{"formula": "Hf2Zr2NbC3N2", "sg": "Imm2", "xc": "PET-OMat-S (machine-learned potential)", "V/N [Å3/atom]": 12}
{"formula": "Li2O", "sg": "Fm-3m", "case": "+2% biaxial strain in the (111) plane", "xc": "PET-MAD-S 1.6 (machine-learned potential)", "V/N [Å3/atom]": 8, "experiment": "unstrained Li2O (Fm-3m): volume = 8.19 Å³/atom (diffraction)"}
{"formula": "SiGe", "sg": "I-4m2", "xc": "DFT (r2SCAN)", "V/N [Å3/atom]": 21}
{"formula": "MoP", "sg": "P-6m2", "xc": "PET-OMAD-S (machine-learned potential)", "V/N [Å3/atom]": 14, "experiment": "volume = 14.35 Å³/atom (diffraction)"}
{"formula": "AlGe₂TaO₆", "sg": "P4/mmm", "xc": "MACE-MPA-0 (machine-learned potential)", "V/N [Å3/atom]": 12}
{"formula": "GeSi₅N₈", "sg": "I-4", "case": "+1% equibiaxial strain in (110)", "xc": "DFT-PBEsol", "V/N [Å3/atom]": 10}
{"formula": "SnSi₇C₈", "sg": "P3m1", "xc": "SevenNet-l3i5 (machine-learned potential)", "V/N [Å3/atom]": 11}
{"formula": "rock-salt TiC", "sg": "Fm-3m", "xc": "PET-OMAD-S (machine-learned potential)", "V/N [Å3/atom]": 10, "experiment": "volume = 10.13 Å³/atom (diffraction)"}
{"formula": "HfNiSi4", "sg": "R-3m", "xc": "DFT-PBEsol", "V/N [Å3/atom]": 15}
{"formula": "ZrAu2", "sg": "I4/mmm", "xc": "PET-OMat-S (machine-learned potential)", "V/N [Å3/atom]": 19}
{"formula": "cubic ZrPbO₃", "sg": "Pm-3m", "case": "external pressure of 4 GPa", "xc": "CHGNet 0.3.0 (machine-learned potential)", "V/N [Å3/atom]": 15, "experiment": "ZrPbO3 (Pbam) at ambient pressure: volume = 14.27 Å³/atom (100 K, diffraction)"}
{"formula": "Sr2ZrSnO6", "sg": "Amm2", "xc": "MACE-MPA-0 (machine-learned potential)", "V/N [Å3/atom]": 14}
{"formula": "HfZrO4", "sg": "P-4m2", "xc": "CHGNet 0.3.0 (machine-learned potential)", "V/N [Å3/atom]": 12}
{"formula": "Ti₈C₅", "sg": "R-3m", "case": "-1.2% equibiaxial strain in (0001)", "xc": "DFT-PBE", "V/N [Å3/atom]": 12}
{"formula": "WSe3", "sg": "P4/nmm", "xc": "PET-MAD-S 1.6 (machine-learned potential)", "V/N [Å3/atom]": 32}
{"formula": "SnZrO3", "sg": "R3m", "case": "-0.5% biaxial strain in the (0001) plane", "xc": "PET-MAD-S 1.6+D3(BJ) (machine-learned potential)", "V/N [Å3/atom]": 14}
{"formula": "Zr2S3Se", "sg": "P3m1", "xc": "rVV10", "V/N [Å3/atom]": 24}
{"formula": "TaTiC", "sg": "P3m1", "xc": "DFT-PBEsol", "V/N [Å3/atom]": 13}
{"formula": "CdZnSeTe", "sg": "Pm", "xc": "Stillinger-Weber (force field)", "V/N [Å3/atom]": 28}
{"formula": "Yb₂SO", "sg": "P4/mmm", "case": "+1% equibiaxial strain in (001)", "xc": "DFT-PBE", "V/N [Å3/atom]": 18}
{"formula": "Na₂SiO₃", "sg": "Cmc2₁", "case": "+2% equibiaxial strain in (010)", "xc": "WC", "V/N [Å3/atom]": 13, "experiment": "unstrained Na2SiO3 (Cmc21): volume = 12.58 Å³/atom (diffraction)"}
{"formula": "GeBi₄Te₇", "sg": "P-3m1", "case": "external pressure of 4 GPa", "xc": "vdW-DF2", "V/N [Å3/atom]": 35}
{"formula": "Al₂Hf₅C₃", "sg": "R-3m", "xc": "LAK", "V/N [Å3/atom]": 16}
{"formula": "Sn₂Si₃Ge₅", "sg": "I-4m2", "xc": "rev-vdW-DF2", "V/N [Å3/atom]": 25}
{"formula": "Ti₂SrBaO₆", "sg": "P4/mmm", "case": "+0.75% equibiaxial strain in (001)", "xc": "DFT (LDA)", "V/N [Å3/atom]": 12}
{"formula": "AlGa₅N₄P₂", "sg": "Cm", "case": "+1% equibiaxial strain in (001)", "xc": "MACE-MPA-0 (machine-learned potential)", "V/N [Å3/atom]": 14}
{"formula": "Sn₃C₂Ge", "sg": "P3m1", "xc": "PET-OMat-S (machine-learned potential)", "V/N [Å3/atom]": 20}
{"formula": "VNb₂TaC₂", "sg": "Cm", "case": "+2.4% strain applied along the [100] axis", "xc": "DFT-PBE", "V/N [Å3/atom]": 13}
{"formula": "Zn₃MgS₄", "sg": "P3m1", "xc": "PET-OMAD-S (machine-learned potential)", "V/N [Å3/atom]": 20}
{"formula": "CuPt-ordered GaAlAs₂", "sg": "R3m", "xc": "GFN1-xTB (tight binding)", "V/N [Å3/atom]": 23}
{"formula": "W4S3Se5", "sg": "P3m1", "case": "+0.75% uniaxial strain along [0001]", "xc": "MACE-MPA-0+D3(BJ) (machine-learned potential)", "V/N [Å3/atom]": 20}
{"formula": "Ga₃SbAs₂", "sg": "P3m1", "xc": "PBE+D4", "V/N [Å3/atom]": 25}